Computed values

compound	symmetry	case	method	remark	result	experimental value
Sn2PbSiO8	Cmmm	on the lattice of Sn2GeSiO8	DFT-HSE06	-	calculated minimum direct band gap 3.235 eV	-
Ti₂IrSi₂	#127	-	DFT-r2SCAN	-	calculated E_g 0.0 eV	-
MgCdZn2S4	R3m	-3.6% uniaxial strain along [11-20], other dimensions held	DFT-HSE06	-	calculated minimum direct band gap 2.765 eV	-
GeSe2	I41/amd	-	HISS	-	lowest zone-center optical phonon frequency (negative if imaginary) -114.5 cm⁻¹	-
ordered GeS₀.₂Se₀.₆Te₀.₂	#107	-	DFT-PBEsol	-	lowest zone-center optical phonon frequency (negative if imaginary) -97.52 cm⁻¹	-
RuAl₂	#139	+0.75% [001] uniaxial strain	DFT-r2SCAN	-	average lateral strain -0.205 %	-
PbTe	P63/mmc	-1.2% biaxial strain in the (11-20) plane	TM	-	average volume per atom 34 A^3/atom	unstrained PbTe (Fm-3m): volume = 33.60 Å³/atom (diffraction)
BaZrN₂	#122	-	DFT-r2SCAN	-	E_form -1.5 eV per atom	-
MgCN₂	#166	-	DFT-HSE06	-	calculated E_g 5.1 eV	-
CaMoO₄	#14	-	r²SCAN+D3(BJ)-ATM	-	E_form -2.6 eV per atom	CaMoO4 (I41/a): formation enthalpy = -369.5 kcal/mol (298 K)
PdSe	#131	at 1.5 GPa	DFT-PBEsol	-	relative volume change -1.796 %	-
CrCo₄	#87	-	DFT (LDA)	doubtful	magnetic moment per atom 0.7 μ_B/atom	-
InBrCl2	P1	-	GLLB-SC	-	calculated minimum direct band gap 5.496 eV	-
CaAgIn	#139	cell parameters taken from CaMgIn	DFT-HSE06	-	density of states N(E) averaged over approximately E_F ± 0.2 eV 0.413 states/eV per atom	-
Nb₂VMn₃	#123	+1% equibiaxial strain in (110)	r²SCAN+rVV10	-	average volume per atom 13 A^3/atom	-
Pt10SiGe	P-1	-	DFT (LDA)	doubtful: the cells may differ in a second way, such as a distortion that only some of them made, so their differences needn't come from the stated change	density of states N(E) averaged over approximately E_F ± 0.4 eV 0.823 states/eV per atom	-